Task: estimate the GGA-PBEsol result for ordered CdS0.25Se0.25Te0.5 [R3m] (-1% isotropic strain within the (0001) plane) (remark: without LO-TO splitting).
Answer: highest optical phonon frequency at Γ 266 cm^-1

Q: What does PET-MAD-S 1.6+D3(BJ) (machine-learned potential) give for YBiSe2F2 [Pm]?
A: The atomic volume is 20 Å³/atom.

Task: estimate the r²SCAN result for lead magnesium tin telluride (Pb2MgSnTe4) [P2/m].
Answer: reciprocal of the direction-averaged inverse hole effective mass 0.066 mₑ

Task: estimate the r²SCAN result for barium gadolinium oxide (BaGd2O3) [P-3m1] (remark: not the ground state; without LO-TO splitting).
Answer: highest optical phonon frequency at Γ 353 cm^-1

Q: What does SCAN give for ordered Sn0.5Ge0.5 [P3m1]?
A: The DOS within ~0.2 eV of EF is 0.140 states/eV per atom.

Experimentally, unstrained Cs1 K2 O8 P2 Sc1 (P-3m1) has a volume of 14.72 Å³/atom (293 K, diffraction).
Task: estimate the HSEsol result for Cs1 K2 O8 P2 Sc1 [P-3m1] ([11-20] axis strained uniaxially by +1.2%).
Answer: atomic volume 14 Å³/atom

Task: estimate the LAK result for ruthenium nickel palladium phosphide (Ru4Ni3PdP4) [P-43m].
Answer: calculated bandgap 0.0 eV

Q: What does GGA-PBEsol give for zircon-type LuVO4 [I41/amd] ([001] axis strained uniaxially by +2.4%)?
A: The strain-induced change in total energy is 5.549 meV atom⁻¹ and the uniaxial stress (tension positive) is 5.695 GPa.

Task: estimate the r²SCAN result for lead germanide (Pb2Ge3) [C2/m] (same cell size and shape as Sn2Ge3).
Answer: average nearest-neighbour interatomic distance 2.515 Å and average distance from the Pb site to its 4 nearest neighbors 2.748 Å

Q: What does MS-PBEl give for calcium lead telluride (CaPbTe2) [P4/mmm]?
A: The average electron effective mass is 0.13 mₑ.

Q: What does PBEsol+D3(BJ) give for Al1 B2 N3 [P-4m2] (+1% isotropic strain within the (001) plane)?
A: The calculated direct band gap is 3.161 eV.

Task: estimate the r²SCAN result for copper hafnium phosphide (CuHf2P3) [P-4m2].
Answer: ΔHf -0.9 eV/atom

Task: estimate the SCAN+rVV10 result for Hf2SSe2Te [P3m1].
Answer: atomic volume 26 Å³/atom

Task: estimate the GFN1-xTB (tight binding) result for As1 B4 N2 P1 [P3m1] ([11-20], [0001] shear strain component = +1.5%).
Answer: softest optical mode frequency at q = 0 (negative if unstable) 126.8 cm^-1

Task: estimate the GGA-PBEsol result for platinum nickel silicide (PtNi2Si) [I4/mcm].
Answer: DOS within ~0.4 eV of EF 0.538 states/eV per atom, Hill-averaged shear modulus GH 92.13 GPa, modulus of elasticity (Hill average) 244.8 GPa, elastic stiffness constant C11 381.3 GPa, elastic stiffness constant C12 156.6 GPa and elastic stiffness constant C13 172.9 GPa

Task: estimate the PET-OMat-S (machine-learned potential) result for intermetallic TiAgAl2 [Fm-3m].
Answer: Hill-averaged shear modulus GH 29.83 GPa, modulus of elasticity (Hill average) 81.25 GPa, elastic stiffness constant C11 119.5 GPa, elastic stiffness constant C12 87.30 GPa, elastic stiffness constant C44 45.00 GPa and Hill-averaged Poisson ratio 0.362

Q: What does DFT-LDA give for S4 Se6 Sn4 Ti1 [P3m1] (under an applied pressure of 2 GPa)?
A: The atomic volume is 22 Å³/atom.

Task: estimate the MACE-MPA-0 (machine-learned potential) result for intermetallic Co4Cu5 [I4/mmm].
Answer: atomic volume 11 Å³/atom

Task: estimate the PET-OMat-S (machine-learned potential) result for intermetallic BaNiIn [P-6m2].
Answer: K0 37 GPa

Q: What does rVV10 give for Po1 Se8 Te3 [C2]?
A: The atomic volume is 29 Å³/atom.

Task: estimate the MS0 result for ordered Ge0.5Sn0.5S1.5Se0.5 [Pm].
Answer: calculated direct band gap 0.924 eV

Q: What does GGA-PBEsol give for lanthanum gold palladium germanide (LaAuPdGe2) [I-4m2] (remark: without LO-TO splitting)?
A: The highest optical phonon frequency at Γ is 240 cm^-1.

Q: What does r²SCAN give for intermetallic LiZn2GaAl [F222]?
A: The atomic volume is 17 Å³/atom.

Task: estimate the BEEF-vdW result for copper iron iodide (Cu2FeI4) [I-42m].
Answer: maximum spin magnetic moment on a single atom 3.272 μ_B

Task: estimate the r2SCAN+rVV10 result for TeAsI [P3m1] (remark: doubtful).
Answer: average electron effective mass 0.77 mₑ

Task: estimate the r²SCAN result for MgCd3O4 [Pmmm] (remark: without LO-TO splitting).
Answer: highest optical phonon frequency at Γ 504 cm^-1

Task: estimate the PET-MAD-S 1.6 (machine-learned potential) result for potassium lithium antimonide (K2LiSb) [R3m].
Answer: Hill-averaged shear modulus GH 11.59 GPa, modulus of elasticity (Hill average) 27.04 GPa, elastic stiffness constant C11 35.79 GPa, elastic stiffness constant C12 9.31 GPa, elastic stiffness constant C13 4.39 GPa and elastic stiffness constant C33 20.28 GPa

Task: estimate the PET-OMat-S (machine-learned potential) result for calcium nickel germanide (CaNiGe) [P4/nmm].
Answer: atomic volume 19 Å³/atom

Task: estimate the BEEF-vdW result for sodium zinc chloride (Na2ZnCl4) [Cmmm].
Answer: atomic volume 24 Å³/atom

Q: What does PET-OMAD-S (machine-learned potential) give for rock salt PbSe [Fm-3m] ([111] axis strained uniaxially by -2.4%)?
A: The softest optical mode frequency at q = 0 (negative if unstable) is 48.31 cm^-1.

Task: estimate the GGA-PBEsol result for titanium platinum oxide (TiPtO4) [I41md].
Answer: Debye temperature derived from elastic moduli 484.3 K

Task: estimate the DD-PBE0 result for ordered Cd0.25Hg0.25Zn0.5Se [P3m1].
Answer: calculated direct band gap 0.952 eV